Calculated properties

With PBE+U, we obtain for Mn₂P₃O₁₀ (P2₁/m) a volume of 12 Å3/atom.
With r²SCAN, we obtain for LiAsF6 (R-3) (+0.8% biaxial strain in the (0001) plane) (remark: doubtful: two programs disagree under PBEsol) a volume of 11 Å3/atom.
With GGA-PBEsol, we obtain for ZrTi₃Si₄ (Pm) (biaxial ε_∥ = +3%, (100) plane) a volume of 16 Å3/atom.
When unstrained CuI (F-43m) is measured, the volume is 29.08 Å³/atom (diffraction). With RPBE+U, we obtain for γ-CuI (F-43m) (+1% biaxial strain in the (111) plane) a volume of 31 Å3/atom.
Calculations on NbSnS₄ (P6̄m2) with optB88-vdW yield a volume of 21 Å3/atom.
In the lab, FePt3 (Pm-3m) shows a volume of 14.42 Å³/atom (diffraction). With revPBE, we obtain for L12 FePt₃ (remark: not the ground state) a volume of 15 Å3/atom.
Calculations on Rb₂Zn₃GeAs₄ (C222) (biaxial ε_∥ = +2%, (001) plane) with GGA-PBEsol yield a volume of 25 Å3/atom.
Experiment gives unstrained Cs2Cu2TiSe4 (P42/mcm) a volume of 27.08 Å³/atom (153 K, diffraction). Calculations on Cs2Cu2TiSe4 (P42/mcm) (-2% biaxial strain in the (001) plane) with PET-MAD-S 1.6 (machine-learned potential) yield a volume of 27 Å3/atom.
Calculations on CoNi₂Si₆ (Immm) with PET-OMat-S (machine-learned potential) yield a volume of 13 Å3/atom.
With GGA-PBEsol, we obtain for Ti₂TaVSi₄ (Pmmm) (uniaxial [010] strain of -1.5%) a volume of 14 Å3/atom.
As measured, unstrained CoFe (Pm-3m) has a volume of 11.66 Å³/atom (diffraction). Calculations on CoFe (Cmmm) (uniaxial [001] strain of -1%) with SCAN yield a volume of 11 Å3/atom.
Calculations on MgZnO₂ (R3m) (biaxial ε_∥ = -1.2%, (0001) plane) with PET-OMAD-S (machine-learned potential) yield a volume of 12 Å3/atom.
With GGA-PBE, we obtain for Lu₅Cr₂B₂C₅ (Cmmm) a volume of 14 Å3/atom.
With PET-MAD-S 1.6 (machine-learned potential), we obtain for K2NiF4-type Sr₂MoO₄ (uniaxial [110] strain of -2.4%) a volume of 14 Å3/atom.
With optB88-vdW, we obtain for WMoP₂I₂ (Pmc2₁) a volume of 24 Å3/atom.
Calculations on SbScS₂Te (Imm2) with GGA-PBE yield a volume of 32 Å3/atom.
Calculations on Hf₃Ti₂N₅ (I4/mmm) with PW91 yield a volume of 11 Å3/atom.
Experimentally, unstrained SiC (P63mc) has a volume of 10.34 Å³/atom (diffraction). Calculations on wurtzite SiC (biaxial ε_∥ = +2.4%, (101̄0) plane) with PET-MAD-S 1.6 (machine-learned potential) yield a volume of 11 Å3/atom.
With r²SCAN, we obtain for Sn₂Si₃Ge₅ (I4̄m2) a volume of 24 Å3/atom.
Experimentally, unstrained ZnAl2O4 (Fd-3m) has a volume of 9.44 Å³/atom (diffraction). With SevenNet-l3i5 (machine-learned potential), we obtain for gahnite (ZnAl₂O₄) (uniaxial [111] strain of +2.25%) a volume of 10 Å3/atom.
Calculations on CsCl-type CaPd with GGA-PBE yield a volume of 22 Å3/atom.
Calculations on Ga₃AsSb₂ (P3m1) (uniaxial [11̄00] strain of +2.4%) with DFT-LDA yield a volume of 26 Å3/atom.
As measured, Ag (Fm-3m) at ambient pressure has a volume of 17.05 Å³/atom (293 K, diffraction). Calculations on Ag (Fm-3m) (at 1.5 GPa) with SCC-DFTB (tight binding) yield a volume of 19 Å3/atom.
Experimentally, Ti2N (I41/amd) has a volume of 12.58 Å³/atom (diffraction). With GFN1-xTB (tight binding), we obtain for δ′-Ti2N (I41/amd) a volume of 12 Å3/atom.
With LAK, we obtain for TiSn3O8 (I-42m) a volume of 11 Å3/atom.
With GGA-PBEsol, we obtain for GeSi3 (R3m) a volume of 21 Å3/atom.
Measurements on PdSb (P63/mmc) find a volume of 20.10 Å³/atom (diffraction). Calculations on PdSb (F-43m) with LAK yield a volume of 29 Å3/atom.
Calculations on NbW₃Ge₂Si₆ (Cm) with PET-MAD-S 1.6 (machine-learned potential) yield a volume of 14 Å3/atom.
With GGA-PBE, we obtain for ScIr₆AsP₃ (P6̄) a volume of 15 Å3/atom.
Calculations on Sr₂ZrTiO₆ (P4/mmm) with DFT-LDA yield a volume of 13 Å3/atom.
With r²SCAN, we obtain for Mg3SnGe2Si2N8 (P1) a volume of 12 Å3/atom.
With GFN1-xTB (tight binding), we obtain for SnSi₄C₅ (I4̄m2) (P = 5 GPa) a volume of 11 Å3/atom.